First-principles data

* HfPd<sub>2</sub>Ag (110) surface (P4/mmm), film thickness 12.0 Å: HSE12s work function φ 4.36 eV
* RuCo<sub>2</sub>Cu (100) surface (I-4m2), film thickness 3.5 Å: DFT-HSE06 density of states within about 0.2 eV of the Fermi energy 0.305 states/eV per atom, spin polarization near E<sub>F</sub> -3.61 %, largest on-site spin moment 2.321 Bohr magnetons
* IrNi5CuAu (Immm): v2-sregTM (remark: doubtful) net magnetic moment μ 0.33 μB/atom
* HgZnSTe (P3m1), neutral Zn vacancy (site 1 of 3), 36-atom cell: DFT-r2SCAN calculated widest band gap in the vicinity of the Fermi level 0.360 eV, calculated ε(lowest unoccupied) − ε(highest occupied) 0.000 eV
* ScAl<sub>2</sub>N<sub>3</sub> (P3m1), neutral vacancy on the Sc sublattice (VSc) (site 2 of 2), cell size N<sub>atoms</sub> = 48: DFT (LDA) largest on-site spin moment 0.649 Bohr magnetons
* La<sub>2</sub>YIn<sub>3</sub>SeS<sub>5</sub> (Cm): DFT-r2SCAN CBM effective mass 0.88 m_e
* MgSnSi<sub>2</sub>O<sub>6</sub> (001) surface (C2/c), film thickness 5.1 Å: SevenNet-l3i5 (machine-learned potential) surface energy per unit area 0.56 J/m^2
* WMoSeTe<sub>3</sub>, neutral vacancy on the W sublattice (VW) in a sheet, 36-atom cell, chemical potentials of the pure elements: DFT-r2SCAN formation energy 3.84 eV
* MgSc3Pt2 (Pmc21), neutral Mg-on-Pt antisite (next to 4 Mg and 5 Sc), 24-atom cell, from the pure elements: DFT-r2SCAN formation energy 3.62 eV
* Cu<sub>2</sub>MoWO<sub>7</sub> (P-1): DFT-r2SCAN mean bond length at the W site for 4-fold coordination 1.836 Å
* Ti<sub>5</sub>Si (Cmmm): SCAN+rVV10 density of states within about 0.4 eV of the Fermi energy 1.178 states/eV per atom
* tetragonal WO<sub>3</sub> (P4/ncc), Fe substituting for W (FeW), 1 in every 8 substituted: r²SCAN+rVV10 (remark: doubtful: the cell isn't fully relaxed) substitutional energy 7.75 eV
* CaYCu<sub>2</sub>Ge<sub>2</sub> (11-20) surface (P-3m1), film thickness 4.2 Å: r²SCAN+SOC density of states within about 0.2 eV of the Fermi energy 0.530 states/eV per atom
* Ti2NbIn (P4/mmm): DFT-r2SCAN density of states within about 0.4 eV of the Fermi energy 1.014 states/eV per atom
* MgAg<sub>2</sub>SnTe<sub>4</sub> (I-4), Pb substituting for Ag (PbAg) (site 2 of 2), 1 in every 8 substituted: BLYP (remark: doubtful: it includes the strain energy of another functional's geometry) substitutional energy -0.12 eV
* MgCdTaPd<sub>9</sub> (I4/mmm): MACE-MPA-0 (machine-learned potential) G<sub>H</sub> 58.64 GPa, E<sub>VRH</sub> 154.7 GPa, max. Γ phonon freq. (computed cell) 224.4 cm^-1, alloy formation enthalpy from the P4/mmm parent compounds Mg<sub>2</sub>TaPd<sub>9</sub> and Cd<sub>2</sub>TaPd<sub>9</sub> 1.142 meV/atom, Voigt-Reuss-Hill Poisson ratio ν<sub>VRH</sub> 0.319, speed of sound (longitudinal, polycrystalline) 4.474 km/s
* KSr<sub>2</sub>InBr<sub>6</sub> (R3), I substituting for Br (IBr) (site 1 of 2), 1 in every 18 substituted: DFT-r2SCAN substitutional energy 0.59 eV
* Zr<sub>7</sub>C<sub>2</sub>N<sub>5</sub> (C2/m), neutral vacancy on the Zr sublattice (VZr) (site 4 of 4), cell size N<sub>atoms</sub> = 42: DFT-PBEsol density of states within about 0.4 eV of the Fermi energy 0.262 states/eV per atom
* Y<sub>5</sub>Cu<sub>4</sub>Al (110) surface (P4/mmm), film thickness 4.9 Å: DFT-PBEsol work function φ 3.17 eV
* BaThP2O8 (C2/c), neutral O vacancy (site 2 of 4), 48-atom cell, from the pure elements: DFT-PBEsol formation energy 4.79 eV
* Ag3Zn2Al6 (R-3m), Mg substituting for Zn, 1 in 8: DFT-r2SCAN density of states within about 0.4 eV of the Fermi energy 0.312 states/eV per atom
* MgCrF6 (P312): DFT-r2SCAN (remark: doubtful) calculated E<sub>g</sub> 0.53 eV
* MgCd<sub>3</sub>S<sub>3</sub>Se (Pm): DFT-HSE06 calculated widest band gap in the vicinity of the Fermi level 2.236 eV, calculated ε(lowest unoccupied) − ε(highest occupied) 2.236 eV
* AgCu5 (Amm2), (010) surface, 7.9 Å film: HISS work function φ 4.26 eV
* LaPt<sub>4</sub> (I4/mmm): MS-B86bl density of states within about 0.4 eV of the Fermi energy 1.032 states/eV per atom
* Mo<sub>2</sub>S<sub>2</sub>SeTe (Pm), nanosheet, 3L: r²SCAN+D3(BJ) (remark: doubtful) valence band maximum below the vacuum level 4.01 eV
* AlB2-type UB<sub>2</sub>, neutral vacancy on the B sublattice (VB), cell size N<sub>atoms</sub> = 36: DFT-r2SCAN density of states within about 0.4 eV of the Fermi energy 1.023 states/eV per atom
* Hf<sub>2</sub>CoSn (010) surface (P2<sub>1</sub>/m), film thickness 7.2 Å: SevenNet-0 (machine-learned potential) surface energy per unit area 1.49 J/m^2
* Ba<sub>15</sub>ZrCa<sub>8</sub>Au<sub>8</sub> (I4mm): WC density of states within about 0.4 eV of the Fermi energy 1.076 states/eV per atom
* NiTa2O6 (P42/mnm): WC largest on-site spin moment 1.566 Bohr magnetons; vs measured: ordered moment 1.6 μB (for Ni, 1.5 K, neutron powder diffraction)
* TiTaRu<sub>6</sub> (P4/mmm), neutral vacancy on the Ru sublattice (VRu) (next to 8 Ru, 2 Ta and 2 Ti), cell size N<sub>atoms</sub> = 32: DFT-HSE06 density of states within about 0.4 eV of the Fermi energy 0.804 states/eV per atom
* MgO (11-20) surface (P6<sub>3</sub>mc), film thickness 4.9 Å: HISS calculated E<sub>g</sub>^dir 4.965 eV; vs measured: bulk MgO (rocksalt, Fm-3m): band gap 7.5 eV (direct)